First-principles data

BaAgSi(11-20) (space group P63/mmc), 6.6 Å thick film by hybrid DFT (HSE06) => theoretical electronic band gap 0.00 eV
D019 Fe3Sn (space group P63/mmc), W substituting for Fe, 1 in 18 by GAM => average DOS within approximately ±0.4 eV of the Fermi level 0.750 states/eV per atom, spin polarization P close to the Fermi level -49.52 %, total spin moment per cell 45.16 Bohr magnetons, largest atomic spin magnetic moment 2.787 Bohr magnetons
Hf2Sn (space group I4/mmm), (001) surface, 19.2 Å film by vdW-DF-C09 => average DOS within approximately ±0.2 eV of the Fermi level 1.020 states/eV per atom
BaVS3 (space group Cmc21), (110) surface, 23.0 Å film by AM05 => magnetic moment 0.09 μB/atom
InBiSe2(11-20) (space group R3m), 8.4 Å thick film by optB86b-vdW (remark: doubtful: it includes the strain energy of another functional's geometry) => E_surf 0.44 J/m2
YAgSSe(100) (space group P21), 12.5 Å thick film by hybrid DFT (HSE06) => ionization potential 5.74 eV
MgLaAu4Zn2 (space group R-3m), neutral La vacancy defect, supercell size: 32 atoms by SOGGA11 => average DOS within approximately ±0.4 eV of the Fermi level 0.416 states/eV per atom
hexagonal LaBr3(0001) (space group P63/m), 20.0 Å thick film by DFT (r2SCAN) => E_vac − E_CBM 3.49 eV
ZrNi4Ga (space group F-43m), neutral Zr vacancy defect, supercell size: 24 atoms by optB86b-vdW => average DOS within approximately ±0.4 eV of the Fermi level 0.791 states/eV per atom
AgMnBr3 (space group C2/m) by r²SCAN+rVV10 => magnetic moment 1.00 μB/atom
Sr7Bi3O2 (space group I4/mmm), neutral antisite Bi on the Sr sublattice (site 3 of 3), 24-atom simulation cell, with respect to the elemental phases by r²SCAN+D4 => defect formation enthalpy ΔHf 1.96 eV
TaIrRh (space group P63/mmc), neutral Ir vacancy defect, 36-atom simulation cell, with respect to the elemental phases by N12 (remark: doubtful: it includes the strain energy of another functional's geometry) => defect formation enthalpy ΔHf 3.04 eV
Pt7Sn (space group Fm-3m), Ni dopant on a Pt site (next to 12 Pt), 1 out of 28 by DFT (r2SCAN) => substitutional energy -0.14 eV
Co5Se8 (space group F-43m) by DFT (PBEsol) => softest optical mode frequency at q = 0 (negative if unstable) 91.48 1/cm
Ag8Cu (space group P-31m), neutral antisite Cu on the Ag sublattice (next to 9 Ag and 3 Cu), 27-atom supercell, Cu-rich conditions by hybrid DFT (HSE06) (remark: doubtful: it includes the strain energy of another functional's geometry) => defect formation enthalpy ΔHf 0.22 eV
TiVGe(001) (space group Pnma), 16.0 Å thick film by DFT (r2SCAN) => average DOS within approximately ±0.2 eV of the Fermi level 0.729 states/eV per atom
Pb3O4 (space group P42/mbc), Hf substituting for Pb (6-fold site), 1 in 12 by r²SCAN+rVV10 => theoretical maximum gap around the Fermi energy 1.590 eV, theoretical occupied-unoccupied gap 1.590 eV [measured: undoped Pb3O4 (red lead, P42/mbc): band gap = 2.14 eV]
Ba8Pd3Cu (space group R-3m), neutral Ba vacancy (next to 3 Pd), 24-atom cell, from the pure elements by r²SCAN+D3(BJ)-ATM+SOC (remark: doubtful: it includes the strain energy of another functional's geometry) => defect formation enthalpy ΔHf 2.19 eV
Au5Cu3Ni (space group Fmm2) by DFT (PBEsol) => mean bond length at the Ni site for 12-fold coordination 2.715 Å
VMnAl2(110) (space group F-43m), 8.3 Å thick film by r²SCAN+rVV10 (remark: doubtful) => E_surf 1.57 J/m2
Zr2Ni3 (space group Cmce) by hybrid DFT (HSE06) => average DOS within approximately ±0.4 eV of the Fermi level 0.731 states/eV per atom
ZnAl2O4 spinel (space group Fd-3m) by MACE-MPA-0 (machine-learned potential) => average volume per atom 9.8 A^3/atom [measured: volume = 9.44 Å³/atom (diffraction)]
Sr2LaInTe4 (space group P2/m), neutral La-on-Sr antisite (site 1 of 2), 32-atom cell by DFT (r2SCAN) (remark: doubtful) => total spin moment per cell 0.332 Bohr magnetons, largest atomic spin magnetic moment 0.031 Bohr magnetons
TaFeAs (space group Pnma), Sc substituting for Ta, 1 in 8 by DFT (PBEsol) => average DOS within approximately ±0.4 eV of the Fermi level 0.613 states/eV per atom